According to PBEsol, scheelite-type BaMoO4 (-1.5% equibiaxial strain in (001)) has an εs of 10.1. As measured, unstrained BaMoO4 (I41/a) has a static permittivity of 8.6 (polycrystal, microwave dielectric measurement).
At the HSE06 level, AgCuGa4 [P4/mmm, No. 123] shows a formation energy per atom of -0.01 eV/atom.
According to MACE-MPA-0 (machine-learned potential), Ti3MoIr2 [Cmmm, No. 65] has a formation energy per atom of -0.73 eV/atom.
At the r²SCAN+D3(BJ) level, Rb2TeO3 [P321, No. 150] shows a formation energy per atom of -1.65 eV/atom.
According to HSE06, Ti2MoAl2 [C2/m, No. 12] has an elastic Debye temperature θD of 520.0 K.
At the PET-MAD-S 1.6+D3(BJ) (machine-learned potential) level, SiP [C2/m, No. 12] (under uniaxial strain of -1.5% in the [010] direction) shows a lowest zone-center optical phonon frequency (negative if imaginary) of 95.79 cm-1.
At the MACE-MPA-0 (machine-learned potential) level, Ga3AlO6 [R-3, No. 148] shows a formation energy per atom of -2.26 eV/atom.
At the r²SCAN+D4 level, Al3BN4 [P-43m] (at 4.5 GPa) shows an εs of 9.3.